cubic iron digermanide [Fm-3m] by r2SCAN => largest atomic magnetic moment 2.26 μ_B, magnetic polarization J 0.00 T, spin polarization ratio at the Fermi energy (absolute value) 0.0 %, E(lowest non-FM order) − E(FM) -62 meV per magnetic atom [experimental value: FeGe2 (tetragonal Al2Cu type, I4/mcm): ordered moment 1.2 μB (for Fe)]